Simulation summary

| compound | symmetry | case | measured | method | average volume per atom [Å³ per atom] |
|---|---|---|---|---|---|
| CuGaCl4 | I-4, no. 82 | - | CuGaCl4 (P-42c): volume 24.90 Å³/atom (288 K, diffraction) | MACE-MPA-0 (machine-learned potential) | 29 |
| Ag2Pt3Zn | P4/mmm, no. 123 | - | - | LDA | 15 |
| Zn2NiSi | P63/mmc | - | - | PBEsol | 13 |
| BaSi2 | P4332 | - | BaSi2 (P-3m1): volume 25.20 Å³/atom (diffraction) | HISS | 25 |
| SiGe | Imm2 | -1.6% biaxial strain in the (001) plane | - | GFN1-xTB (tight binding) | 24 |
| cadmium cyanamide | R-3m, no. 166 | - | volume 13.10 Å³/atom (diffraction) | PET-OMat-S (machine-learned potential) | 14 |
| CaZn2Si | R-3m, no. 166 | - | - | optB88-vdW | 20 |
| Bi4O4TeSe | Cmmm, no. 65 | - | - | r2SCAN | 20 |
| lithium stannate | Cmmm, no. 65 | - | - | SevenNet-0+D3(BJ) (machine-learned potential) | 10 |
| Bi2SSeTe | P21/m, no. 11 | - | - | rVV10 | 31 |
| BaAg2Si2 | I4/mmm, no. 139 | - | - | r2SCAN | 22 |
| Al5As2Sb3 | R-3m | - | - | r2SCAN-L | 21 |
| W3Zn2CdAl6 | Fmmm, no. 69 | - | - | r2SCAN | 15 |
| diiron boride | C2/m, no. 12 | - | Fe2B (I4/mcm): volume 9.24 Å³/atom (diffraction) | r2SCAN+rVV10 | 9 |
| CaTi2O5 | C2, no. 5 | - | - | PBEsol | 12 |
| Bi2Ti4O11 | C2/m | - | volume 12.24 Å³/atom (diffraction) | PET-OMat-S (machine-learned potential) | 13 |
| SrZnO2 | Pnma | at 12 GPa | SrZnO2 (Pnma) at ambient pressure: volume 13.90 Å³/atom (diffraction) | rigid-ion Morse (force field) | 12 |
| ordered In0.375Ga0.625N | P3m1, no. 156 | - | - | r2SCAN+D3(BJ) | 13 |
| Li6YLuAs4 | C2/m, no. 12 | - | - | PET-MAD-S 1.6+D3(BJ) (machine-learned potential) | 17 |
| InAl2N3 | P-3m1 | +1.6% uniaxial strain along [11-20] | - | r2SCAN | 10 |
| ordered Mg0.4Zn0.6S0.2Te0.8 | R3m, no. 160 | (11-20) in-plane biaxial strain of +1% | - | PBEsol | 28 |
| ordered HgSe0.75Te0.25 | Amm2, no. 38 | - | - | HSE06 | 31 |
| TaSiC2 | P63mc | - | - | PBEsol | 12 |
| Be2Ti | P6/mmm, no. 191 | - | - | PET-MAD-S 1.6 (machine-learned potential) | 11 |
| Sc3Ir2In | P4/mmm, no. 123 | - | - | PET-OMAD-S (machine-learned potential) | 18 |
| Li3HfZr2Se6 | P-31m, no. 162 | - | - | r2SCAN | 20 |
| MoNi2Al | P4/mmm | - | - | r2SCAN | 12 |
| Cu2HgSiSe4 | I-42m, no. 121 | - | - | HSE06 | 23 |
| Ta3Pd2 | I4/mmm, no. 139 | - | - | revTPSS | 16 |
| SrSn2Br5Cl | Cm, no. 8 | - | - | PBEsol | 33 |
| nickel stannate | R-3, no. 148 | - | - | HISS | 11 |
| Pt2AgCu5 | P4/mmm, no. 123 | - | - | MS1 | 13 |